Computed values

Q: What does DFT (PBE) give for CuCrAsCl (R3m) (on the lattice of CuCrAsBr)?
A: The magnetic moment is 0.75 μB/atom.

Task: estimate the DFT-LDA result for SbTe (#164).
Answer: volume 31.0 Å³/atom

Task: estimate the DFT (PBEsol) result for GeSb2Te4 (#119) (P = 3 GPa).
Answer: lattice constant a 5.916 Å, lattice constant c 11.61 Å, density 6.758 g/cm³ and mean distance to the nearest neighbour 2.908 Å
When GeSb2Te4 (stable, layered, R-3m) at ambient pressure is measured, the density is 6.467 g/cm³ (calculated from lattice parameters).

Q: What does DFT (PBEsol) give for ScB12 (Fm-3m)?
A: The formation energy is -0.22 eV/atom.

Q: What does WC give for a freestanding sheet of AuBr (uniaxial ΔL/L0 = +6% along the in-plane direction orthogonal to a shortest lattice vector)?
A: The electron affinity is 3.22 eV.

Task: estimate the GFN1-xTB (tight binding) result for rocksalt AgI (remark: without LO-TO splitting).
Answer: highest zone-center phonon 52 cm-1
In experiments on AgI (P63mc), the highest zone-centre phonon is 112 cm⁻¹ (nanostructure, Raman scattering).

Task: estimate the PBE0@PBE result for antifluorite Na2S (Fm-3m) (+1% biaxial strain in the (001) plane, other dimensions held).
Answer: computed band gap 4.00 eV

Q: What does DFT (PBEsol) give for TiMnSi2 (#31)?
A: The density of states within about 0.2 eV of the Fermi level is 0.550 states/eV per atom, the spin polarisation near the Fermi level is 45.94 % and the largest spin moment on one atom is 0.956 μB.

Q: What does DFT (PBEsol) give for In3GaP3As (#25) (+2.4% isotropic strain within the (001) plane)?
A: The volume is 25.1 Å³/atom.

Q: What does PET-OMAD-S (machine-learned potential) give for zinc-blende SiGe (F-43m) (-1% uniaxial strain along [111])?
A: The lowest optical phonon at the zone centre (negative if imaginary) is 404.2 cm⁻¹.

Task: estimate the vdW-DF-C09 result for ordered Hf0.25Zr0.75O2 (#47) (with the lattice vectors of HfTi3O8).
Answer: hole mass (harmonic mean over directions) 1.742 m_e

Q: What does SevenNet-0 (machine-learned potential) give for SrCaRu2O6 (#121) (-2% [100] uniaxial strain)?
A: The volume is 12.1 Å³/atom.

Task: estimate the DFT (PBEsol) result for Hf2ZrTiS8 (I-42m).
Answer: density 5.305 g/cm³, mean distance to the nearest neighbour 2.421 Å, lattice constant a 6.091 Å, lattice constant c 12.70 Å and mean distance from the S site to its first shell of neighbours 2.480 Å

Task: estimate the r2SCAN meta-GGA result for Cs2AuPBr6 (#123) (with the lattice vectors of Cs2AuPI6) (remark: doubtful: the k-mesh, or the interpolation on it, may be too coarse).
Answer: density of states within about 0.2 eV of the Fermi level 0.172 states/eV per atom

Q: What does DFT (PBE) give for WMoN2 (P-3m1) (at 8 GPa)?
A: The change in volume is -2.090 %.

Q: What does DFT (PBEsol) give for ordered Sn0.25Ge0.625Si0.125 (#6) (+4.5% [100] uniaxial strain)?
A: The energy relative to the unstrained cell is 14.12 meV/atom and the uniaxial stress, positive in tension is 4.066 GPa.